Simulation summary

tetragonal Hf₄VC₅(110) surface [I4/mmm], thickness t = 9.1 Å; HSE06; theoretical band gap: 0.00 eV
monoclinic Hf₄PtS₁₀ [C2/m], nanosheet, 1-layer; N12-SX; theoretical band gap: 2.23 eV
tetragonal Ta₃Si₂ [P4/mbm]; LDA; theoretical band gap: 0.00 eV
orthorhombic K₂PdTe₂ [Cmc2₁]; HSE06; theoretical band gap: 1.58 eV
monoclinic TaNb₃Ru₅Co [Cm]; HSE06; theoretical band gap: 0.00 eV
monoclinic Ba₃SrAu₄Sn₄ [C2/m]; PBEsol; theoretical band gap: 0.00 eV
tetragonal Hf₂Ge [I4/mcm]; HSE06; theoretical band gap: 0.00 eV; vs experiment: band gap = 0 eV (metallic, no gap)
tetragonal Au₄Cu(101) surface [I4/mmm], thickness t = 8.5 Å; HSE06; theoretical band gap: 0.00 eV
trigonal CoPdSb₂(101̄0) surface [P3̄m1], thickness t = 10.3 Å; PBEsol+DMFT; theoretical band gap: 0.00 eV
monoclinic Y₂Fe₂CSn₂ [C2/m]; r2SCAN; theoretical band gap: 0.00 eV
orthorhombic Pt₃Au [Pmmm]; TASK; theoretical band gap: 0.00 eV
orthorhombic CuAl₅ [Pmmm]; HSE06; theoretical band gap: 0.00 eV
YMnPdSi₂, (100)-oriented slab, roughly 8 Å in thickness, outermost Mn sites occupied by Re; LDA; theoretical band gap: 0.00 eV
rhombohedral Mg₄Ag₃Ge(112̄0) surface [R3̄m], thickness t = 11.6 Å; HSE06; theoretical band gap: 0.00 eV
Ga2AsSb [P21], (001) surface, 10.9 Å film; HSE06; theoretical band gap: 0.00 eV; vs experiment: bulk GaAs0.5Sb0.5 (alloy, F-43m): band gap = 0.81 eV
W3Au [Pm-3n]; OFR2; theoretical band gap: 0.00 eV